First-principles data

GFN1-xTB (tight binding) predicts that rhombohedral SnSi4C3Ge2 (R3m, #160) has a density of states within about 0.2 eV of the Fermi energy of 0.162 states/eV per atom. DFT (PBEsol) gives cubic Sn2SbIn (Fm-3m, #225) (remark: doubtful) a density of states within about 0.2 eV of the Fermi energy of 0.682 states/eV per atom and a Fermi velocity averaged over the Fermi surface of 8.845 10⁵ m/s. DFT (PBE) predicts that trigonal intermetallic RuNi2Co3 (P3m1, #156) has a density of states within about 0.2 eV of the Fermi energy of 1.161 states/eV per atom, an electron spin polarization in an energy window around E_F of -43.90 % and a largest atomic spin magnetic moment of 1.710 Bohr magnetons. DFT (PBEsol) predicts that monoclinic intermetallic CoNi3Al4 (Pm, #6) has a density of states within about 0.2 eV of the Fermi energy of 0.415 states/eV per atom. r²SCAN+rVV10 gives orthorhombic cobalt nickel silicide CoNi2Si6 (Immm, #71) ([010] axis strained uniaxially by +2%) a density of states within about 0.2 eV of the Fermi energy of 0.126 states/eV per atom. DFT (PBEsol) predicts that κ-carbide AlFe3C (+1.5% uniaxial deformation along [001], cell otherwise fixed) has a density of states within about 0.2 eV of the Fermi energy of 0.971 states/eV per atom, an electron spin polarization in an energy window around E_F of -55.85 %, a largest atomic spin magnetic moment of 1.080 Bohr magnetons, a strain energy of 3.147 meV atom⁻¹ and a uniaxial stress (tension positive) of 6.863 GPa. optB88-vdW predicts that tetragonal gold antimonide AuSb3 (P4/mmm, #123) (remark: doubtful) has a density of states within about 0.2 eV of the Fermi energy of 0.468 states/eV per atom and a Fermi velocity averaged over the Fermi surface of 10.25 10⁵ m/s. LDA+U gives Ba2FeNbO6 (P4/mmm) (+1.5% biaxial strain in the (001) plane) (remark: not the ground state) a density of states within about 0.2 eV of the Fermi energy of 0.048 states/eV per atom, an electron spin polarization in an energy window around E_F of 47.98 %, a largest atomic spin magnetic moment of 4.234 Bohr magnetons, a strain energy of 6.005 meV atom⁻¹ and an average in-plane stress (tensile positive) of 5.022 GPa. DFT (PBEsol) gives monoclinic intermetallic PtPdNi2 (C2/m, #12) a density of states within about 0.2 eV of the Fermi energy of 1.500 states/eV per atom, a Fermi velocity averaged over the Fermi surface of 2.577 10⁵ m/s, an electron spin polarization in an energy window around E_F of -67.97 % and a largest atomic spin magnetic moment of 0.780 Bohr magnetons. DFT (PBE) predicts that cubic NbFeCaPbO6 (F-43m, #216) (remark: not the ground state; doubtful) has a density of states within about 0.2 eV of the Fermi energy of 0.589 states/eV per atom and an electron spin polarization in an energy window around E_F of -58.79 %. DFT (r2SCAN) predicts that trigonal intermetallic CoPdFe (P-3m1, #164) has a density of states within about 0.2 eV of the Fermi energy of 0.666 states/eV per atom, an electron spin polarization in an energy window around E_F of -60.10 % and a largest atomic spin magnetic moment of 3.097 Bohr magnetons. WC predicts that SiGe (I-4m2) has a density of states within about 0.2 eV of the Fermi energy of 0.372 states/eV per atom and a Fermi velocity averaged over the Fermi surface of 12.96 10⁵ m/s. DFT (PBEsol) predicts that hexagonal lanthanum ruthenium silicide LaRu3Si2 (P6/mmm, #191) has a density of states within about 0.2 eV of the Fermi energy of 0.918 states/eV per atom. DFT (r2SCAN) predicts that La2TiCoO6 (Fm-3m) (at 8 GPa) (remark: doubtful: the run may have ended in a false, metastable or unconverged electronic or spin state) has a density of states within about 0.2 eV of the Fermi energy of 0.446 states/eV per atom, an electron spin polarization in an energy window around E_F of -99.91 % and a largest atomic spin magnetic moment of 2.648 Bohr magnetons. Experiment gives La2TiCoO6 (P21/c) at ambient pressure an ordered moment of 2.88 μB (for Co, 1.5 K, neutron powder diffraction). DFT (PBEsol) predicts that CaCu5-type LaNi5 (P6/mmm) (-1.6% biaxial strain in the (0001) plane) has a density of states within about 0.2 eV of the Fermi energy of 0.967 states/eV per atom, an electron spin polarization in an energy window around E_F of -29.62 %, a largest atomic spin magnetic moment of 0.354 Bohr magnetons, a strain energy of 6.857 meV atom⁻¹ and an average in-plane stress (tensile positive) of -4.846 GPa. DFT (PBE) predicts that TaRu (P4/mmm) (-2% biaxial strain in the (001) plane) has a density of states within about 0.2 eV of the Fermi energy of 1.011 states/eV per atom, a Fermi velocity averaged over the Fermi surface of 5.101 10⁵ m/s, a strain energy of 12.04 meV atom⁻¹ and an average in-plane stress (tensile positive) of -6.492 GPa. PBEsol+U predicts that rhombohedral potassium rubidium copper oxide KRbCu2O3 (R-3m, #166) (at p = 3 GPa) has a density of states within about 0.2 eV of the Fermi energy of 0.482 states/eV per atom. DFT (PBEsol) gives cubic Mn (Im-3m, #229) a density of states within about 0.2 eV of the Fermi energy of 2.018 states/eV per atom, a Fermi velocity averaged over the Fermi surface of 2.897 10⁵ m/s, an electron spin polarization in an energy window around E_F of 36.24 %, a G_H of 53.11 GPa, a VRH Young's modulus of 149.0 GPa and a C11 of 263.3 GPa. Measurements on Mn (I-43m) find a shear modulus of 76.5 GPa. Measurements on Mn (α, I-43m) find a Young's modulus of 198 GPa (polycrystal, 298 K, annealed). TPSS predicts that orthorhombic silver telluride Ag2Te (Cmce, #64) has a density of states within about 0.2 eV of the Fermi energy of 0.095 states/eV per atom. DFT (PBE) gives orthorhombic niobium vanadium ruthenium silicide Nb2VRu3Si3 (Amm2, #38) a density of states within about 0.2 eV of the Fermi energy of 0.825 states/eV per atom. DFT (PBE) gives Sb2B3N5 (R3m) (at 5 GPa) a density of states within about 0.2 eV of the Fermi energy of 0.247 states/eV per atom. DFT-LDA gives monoclinic tantalum platinum sulfide TaPtS4 (P2/m, #10) a density of states within about 0.2 eV of the Fermi energy of 0.566 states/eV per atom. DFT (PBEsol) gives NbMoN2 (P-3m1) (-2% uniaxial strain along [0001]) a density of states within about 0.2 eV of the Fermi energy of 0.394 states/eV per atom. DFT (PBEsol) predicts that LiCaSn2 (F-43m) has a density of states within about 0.2 eV of the Fermi energy of 0.460 states/eV per atom and a Fermi velocity averaged over the Fermi surface of 5.628 10⁵ m/s.